DFT-PBEsol run on AlSb, -1.2% biaxial strain in the (111) plane finished: volume = 28.8 Å³ per atom [measured: unstrained AlSb (F-43m): volume = 28.86 Å³/atom (diffraction)]
DFT (LDA) run on graphite (C) (space group P63/mmc, #194), +1% biaxial strain in the (0001) plane finished: volume = 8.8 Å³ per atom [measured: unstrained C (P63/mmc): volume = 8.82 Å³/atom (diffraction)]
PBE+U run on Sn5W3Nb3Eu (space group R-3m, #166) finished: volume = 20.8 Å³ per atom
PET-OMat-S (machine-learned potential) run on Al2B3N5 (space group Cm, #8) finished: volume = 8.9 Å³ per atom
PET-OMat-S (machine-learned potential) run on NbZrHf4N6 (space group P3m1, #156) finished: volume = 11.6 Å³ per atom
MACE-MPA-0 (machine-learned potential) run on TaVCSi (space group R3m) finished: volume = 13.0 Å³ per atom
DFT-PBE run on MnV11B6C2 (space group P2/m, #10) finished: volume = 9.6 Å³ per atom
DFT-PBE run on TlCdCl3 (space group Pm-3m) finished: volume = 28.8 Å³ per atom [measured: TlCdCl3 (Pnma): volume = 26.44 Å³/atom (diffraction)]
rVV10 run on SnCdSe2 (space group P-6m2, #187), at 6 GPa finished: volume = 28.2 Å³ per atom
DFT-PBEsol run on Pr2O3 (space group P-3m1), +1.5% uniaxial strain along [1-100] finished: volume = 14.6 Å³ per atom [measured: unstrained Pr2O3 (P321): volume = 15.40 Å³/atom (diffraction)]
PBE+U run on MnPdRb3O4 (space group Cmcm, #63) finished: volume = 20.1 Å³ per atom
DFT-PBE run on InS (space group I4/mcm, #140) finished: volume = 26.4 Å³ per atom [measured: InS (Pnnm): volume = 23.29 Å³/atom (diffraction)]
PET-MAD-S 1.6 (machine-learned potential) run on WHfO5 (space group Pmn21, #31), +0.5% biaxial strain in the (010) plane finished: volume = 14.3 Å³ per atom
DFT-PBEsol run on Al4PAs2Sb (space group Pmm2), -0.5% uniaxial strain along [001] finished: volume = 23.7 Å³ per atom
DFT-PBEsol run on InGaCuO4 (space group R3m) finished: volume = 11.5 Å³ per atom
PET-MAD-S 1.6+D3(BJ) (machine-learned potential) run on Cs2LiLuCl6 (space group Fm-3m), at 1.5 GPa finished: volume = 25.9 Å³ per atom